crystal  space group  case  theory  remark  result  measured
rhombohedral NiAg₂Cu₄  R3m  at 10 gigapascals  EAM (force field)  -  atomic volume 12.6 Å^3/atom  -
orthorhombic Si₃C₂Ge  C222  at 9 gigapascals  DFT-PBEsol  -  DOS within ~0.4 eV of E_F 0.123 states/eV per atom  -
Ca2SnGeO6  I4/m  -  DFT-PBEsol  -  computed energy gap 2.17 eV  -
hexagonal HgMoF₆  P6₃/mmc  -  HSE06+BSE  -  ground-state direct-exciton binding energy 0.314 eV; E_X (lowest bright state) 0.473 eV  -
orthorhombic V₂NbB₄  Immm  -  DFT-r2SCAN  doubtful: it includes the strain energy of another functional's geometry  E_form -0.84 eV per atom  -
Zr4C2SbS  P-6m2  -  DFT-r2SCAN  -  lattice parameter a 3.440 Å; lattice constant c 13.09 Å; ρ_calc 6.720 g cm⁻³; mean nearest-neighbour distance 2.463 Å  -
SnSi8C  R3m  -  vdW-DF3-opt2  -  E_form 0.28 eV per atom  -
monoclinic PtNb₂Se₆  C2/m  -  r2SCAN+rVV10  doubtful: it includes the strain energy of another functional's geometry  E_form -0.73 eV per atom  -
cubic Y₂Ru₂O₇  Fd3̄m  biaxial ε_∥ = -1%, (001) plane  DFT-PBEsol  -  DOS within ~0.4 eV of E_F 0.694 states/eV per atom; spin polarization near E_F -12.46 %; largest on-site spin moment 0.273 Bohr magnetons  unstrained Y2Ru2O7 (cubic pyrochlore, Fd-3m): ordered moment 1.36 μB (for Ru, neutron powder diffraction)
rhombohedral PbNiC₂O₆  R3̄m  -  B1WC  -  net magnetic moment μ 0.20 μB per atom  -
rhombohedral Sn₂Se₃  R3̄m  -  DFT-r2SCAN  -  computed energy gap 0.00 eV  -
cubic Ti  Pm3̄n  -  DFT-r2SCAN  -  DOS within ~0.2 eV of E_F 1.438 states/eV per atom; spin polarization near E_F -31.60 %; largest on-site spin moment 0.618 Bohr magnetons  -
SrPd2SnP  I4mm  -1.2% biaxial strain in the (001) plane  DFT (LDA)  -  DOS within ~0.2 eV of E_F 0.477 states/eV per atom  -
monoclinic Fe₃Pd₂Pt₄Ni₃  P2/m  -  DFT-r2SCAN  -  net magnetic moment μ 1.25 μB per atom  -
rhombohedral HgZnSSe  R3m  biaxial ε_∥ = -1.5%, (0001) plane  DFT-PBEsol  without LO-TO splitting  highest optical phonon frequency at Γ 275 cm⁻¹  -
trigonal HfSn₄S₇Se₃  P3m1  -  DFT (LDA)  doubtful: it includes the strain energy of another functional's geometry  E_form -0.67 eV per atom  -
orthorhombic W₆S₃O  Amm2  -  SCAN  -  DOS within ~0.2 eV of E_F 0.707 states/eV per atom  -
CsNaInBi  R3m  -  DFT-HSE06  -  computed energy gap 0.70 eV  -
trigonal TlNO₂  P3₁21  -  SG4  -  hole effective mass m_h* harmonically averaged over directions 1.459 m₀  -
ZrCr2MnO8  Cm  -  SevenNet-l3i5 (machine-learned potential)  -  atomic volume 12.6 Å^3/atom  -
La2Ni3MnGe4  P-4m2  -  DFT-PBEsol  -  DOS within ~0.2 eV of E_F 0.567 states/eV per atom; Hill-averaged shear modulus G_H 53.20 GPa; Young's modulus (Voigt–Reuss–Hill average) 138.3 GPa; elastic modulus C11 191.8 GPa; elastic modulus C12 57.30 GPa; elastic modulus C13 92.79 GPa  -
monoclinic Sn₆In₆P₂N  C2/m  -  PET-OMat-S (machine-learned potential)  -  atomic volume 25.5 Å^3/atom  -
K2FeRuO6  R3m  -1.5% uniaxial strain along [0001], other dimensions held  OFR2  -  net magnetic moment μ 0.16 μB per atom  -
tetragonal CoFe₆Ni₇  P4/mmm  -  PET-OMat-S (machine-learned potential)  without LO-TO splitting  highest optical phonon frequency at Γ 283 cm⁻¹  -
rhombohedral SrPbF₆  R3̄  -  DFT-PBEsol  -  E_form -2.68 eV per atom  -
orthorhombic U₂O₂Cl₅  Cmmm  -  LDA+U  -  atomic volume 25.7 Å^3/atom  -
orthorhombic BeZn₃TeS₃  Amm2  -  BEEF-vdW  -  E_form -0.75 eV per atom  -
monoclinic BaGe₃Te₄  Pm  -  DFT-PBEsol  -  median of the optical transition energies 1.796 eV  -
orthorhombic Pd₆CoAl₂  Fmmm  biaxial ε_∥ = +1%, (001) plane  PET-OMat-S (machine-learned potential)  -  strain energy per atom 1.777 meV atom⁻¹; mean in-plane stress (negative in compression) 1.852 GPa  -
tetragonal Ca₄BiSe₂Cl  I4/mmm  -  DFT-PBEsol  -  compression modulus 42 GPa  -
monoclinic C₄H₁₄I₂CoN₂O₆  P2₁/c  -  DFT-HSE06  -  atomic volume 13.5 Å^3/atom  -
Sr2AuP  R3m  -  r2SCAN+D4  -  computed lowest direct bandgap 0.684 eV  -